First-principles data

Crystal & Symmetry & Case & Method & Remark & Result & observed \\
\hline
YBa$_{2}$Cu$_{3}$O$_{7}$ & Pmmm & +2% [100] uniaxial strain & DFT-PBEsol & doubtful & electronic density of states near the Fermi level (within about 0.4 eV) 0.388 states/eV per atom; E$_{strain}$ 1.858 meV per atom & - \\
CsNaCd$_{8}$Bi$_{6}$ & Pmmm & - & DFT-PBE & - & electronic density of states near the Fermi level (within about 0.4 eV) 0.286 states/eV per atom & - \\
σ-Ta$_{2}$Al & P4$_{2}$/mnm & - & DFT-PBE & - & electronic density of states near the Fermi level (within about 0.4 eV) 0.621 states/eV per atom & - \\
Pd$_{2}$Ge & Pnma & - & DFT-PBE & - & electronic density of states near the Fermi level (within about 0.4 eV) 0.222 states/eV per atom & - \\
HfNbIr$_{2}$O$_{8}$ & C2/m & - & LDA (VWN) & - & electronic density of states near the Fermi level (within about 0.4 eV) 0.318 states/eV per atom & - \\
Co$_{7}$Si$_{4}$ & P$\bar{6}$m2 & treated as non-magnetic & WC & doubtful: the average over energy may be far from the value at the Fermi level itself, and can even change the other way & electronic density of states near the Fermi level (within about 0.4 eV) 1.087 states/eV per atom & - \\
L10 CoPt & - & ferromagnetic (110) planes stacked antiferromagnetically & DFT-PBE & - & electronic density of states near the Fermi level (within about 0.4 eV) 2.016 states/eV per atom; largest local spin magnetic moment μ$_{spin}$ 1.159 μB & CoPt (P4/mmm): ordered moment 1.7 μB (for Co, on a powder) \\
Pt4Na7Sb & R3 & - & WC & - & electronic density of states near the Fermi level (within about 0.4 eV) 0.321 states/eV per atom & - \\